[r2SCAN] ordered TaAs0.5P0.5 (#187): density of states within about 0.2 eV of the Fermi level = 0.150 states/eV per atom
[r2SCAN] In2GaAl2P5 (Cm), neutral Al interstitial, 30-atom cell, from the pure elements: formation energy = 3.27 eV
[HSE06] Bi2Sb4Te6Se3, sheet: electron affinity = 4.51 eV
[MACE-MPA-0 (machine-learned potential)] ordered AlAs0.5Sb0.5 (#156), neutral Al-site vacancy (next to 1 As and 3 Sb), 36-atom cell, from the pure elements: formation energy = 1.82 eV
[PBEsol] PdZnAl, film with its surfaces parallel to the (110) planes, about 8 Å thick, with Hg for the outermost Zn: work function = 4.19 eV
[rSCAN] 3C-SiC (F-43m), (110) surface, 12.3 Å film, hydrogen-capped: computed band gap = 2.21 eV [observed: bulk SiC (3C, F-43m): band gap 2.3 eV (indirect)]
[PET-OMAD-S (machine-learned potential)] cubic Laves phase HfZn2, neutral H interstitial, 24-atom cell, Zn-rich: formation energy = -0.21 eV
[HSE06] Sb2SeTe2, P-on-Se substitution in a sheet, 25% P (remark: doubtful: the k-mesh, or the interpolation on it, may be too coarse): net spin moment of the cell = 1 μB, largest spin moment on one atom = 0.102 μB
[PBE0] BaSrGaVO6 (#216): computed band gap = 3.57 eV
[r²SCAN+rVV10] ordered Zr0.75Ti0.25O2 (#121): formation energy = -3.74 eV/atom
[PET-OMat-S (machine-learned potential)] hexagonal diamond silicon (10-10) (#194), 10.0 Å film, hydrogen-capped: surface energy relative to the bulk and H2 molecules = 0.081 J/m²
[PBEsol] Ti2SnN3Br (110) (#123), 8.6 Å film: mean distance to the nearest neighbour = 2.089 Å, distance between the film's outermost nuclei = 8.449 Å, shortest distance between two atoms = 1.881 Å
[rVV10] GeIn3SbSe7 (#156), neutral Se-site vacancy (site 4 of 7), 36-atom cell: mean outward shift of the defect site's first shell of neighbours = 0.241 Å, largest shift of a host atom = 0.244 Å
[r2SCAN] layered hexagonal aluminum nitride: volume = 9.7 Å³/atom [observed: AlN (P63mc): volume 10.43 Å³/atom (diffraction)]
[MACE-MPA-0 (machine-learned potential)] Ag6Al5InO12 (#162): shear modulus (Hill average) = 64.79 GPa, Young's modulus (Hill average) = 170.1 GPa, highest zone-centre vibration of the computed cell = 662.8 cm⁻¹, energy of mixing from AgInO2 and AgAlO2 in the P63/mmc structure = 20.71 meV/atom, Poisson's ratio (Hill average) = 0.313, longitudinal speed of sound in a polycrystal = 6.178 km/s
[PET-OMat-S (machine-learned potential)] ScNbS4 (#10) (remark: doubtful: it includes the strain energy of another functional's geometry): formation energy = -1.22 eV/atom